Q: What does r2SCAN+rVV10 give for the Cu₂ZnGeS₄ (001) [I-42m]/ZnS (100) [F-43m] interface?
A: The work of separation is 1.39 J/m², the shortest distance across is 2.26 Å and the interface dipole is -0.693 eV.

Task: estimate the r2SCAN+rVV10 with HSE06 band edges result for the CuSe₂ (010) [Pnnm]/MoS₂ (0001) [P6₃/mmc] interface (remark: this method failed a lab check: a barrier's change between two metals on one substrate).
Answer: electron barrier 0.802 eV and hole barrier 0.644 eV

Task: estimate the r2SCAN+rVV10 result for the NbC (100) [Fm-3m]/AlAs (110) [F-43m] interface.
Answer: shortest distance across 2.16 Å and interface dipole -1.08 eV

Task: estimate the r2SCAN+rVV10 result for WSi2N4 on In2Se3-up.
Answer: binding energy 16.7 meV/Å², spacing 3.42 Å and interface dipole -0.492 eV

Q: What does r2SCAN+rVV10 give for the SrPd₂ (111) [Fd-3m]/Y₂SiO₅ (11-1) [C2/c] interface (remark: this method failed a lab check: work of separation)?
A: The work of separation is 1.17 J/m².

Task: estimate the r2SCAN+rVV10 with HSE06 band edges result for CaPtO₃ (110) [Cmcm] covered by LaOF (100) [P4/nmm].
Answer: valence offset (film less substrate) -1.17 eV and conduction offset (film less substrate) 2.11 eV

Task: estimate the DFT-r2SCAN result for In solute in Al at 500 K.
Answer: free energy of segregation to grain boundaries -0.493 eV, segregation energy at the deepest site -0.772 eV and volume added per dissolved atom 9.99 Å³

Task: estimate the r2SCAN+rVV10 result for the Ba₄Ta₂O₉ (0001) [P6₃/m]/AlN (0001)A [P6₃mc] interface.
Answer: work of separation 1.77 J/m², shortest distance across 1.87 Å and interface dipole -3.28 eV

Task: estimate the DFT-HSE06 result for CdZn₃Se₄ in No. 215.
Answer: computed band gap 2.10 eV
Experiment gives CdZn3Se4 (alloy, F-43m) a band gap of 2.46 eV (film, 15 K, photoluminescence).

Q: What does r2SCAN+rVV10 give for the RuSb₂ (101) [Pnnm]/SnO₂ (110) [P4₂/mnm] interface?
A: The work of separation is 1.43 J/m², the shortest distance across is 2.03 Å and the interface dipole is -1.39 eV.

Q: What does r2SCAN+rVV10 give for Fm-3m NbN(100) on R-3c Al2O3(01-12)?
A: The shortest distance across is 2.09 Å and the interface dipole is -0.561 eV.

Q: What does r2SCAN+rVV10 give for the NbO (110) [Pm-3m]/Zn₂SnO₄ (010) [Imma] [spinel (110)] interface, fit 2 (remark: this method failed a lab check: work of separation)?
A: The work of separation is 3.80 J/m².

Q: What does r2SCAN+rVV10 give for the BaSrTi₂O₆ (100) [I4mm] [perovskite (110)]/La₂Si₂O₇ (011) [P2₁/c] interface?
A: The work of separation is 0.981 J/m², the shortest distance across is 2.37 Å and the interface dipole is 1.88 eV.

Task: estimate the r2SCAN+rVV10 with HSE06 band edges result for I4/mmm Sr4As2O(101) on P42/mnm TiO2(100), fit 2.
Answer: valence offset (film less substrate) 2.71 eV and conduction offset (film less substrate) 1.08 eV

Q: What does DFT-r2SCAN give for Ba₂Ir₃O₉ in No. 197?
A: The density is 7.83 g/cm³, the energy above competing phases is -6 meV/atom, the cohesive energy is 5.22 eV/atom and the states at Fermi level is 0.43 per eV per atom.

Q: What does r2SCAN+rVV10 with HSE06 band edges give for CdAs₂O₆ (10-10) [P-31m] covered by Gd₂Ti₂O₇ (100) [Fd-3m] (remark: 4f levels left out)?
A: The valence offset (film less substrate) is -0.337 eV and the conduction offset (film less substrate) is -0.0668 eV.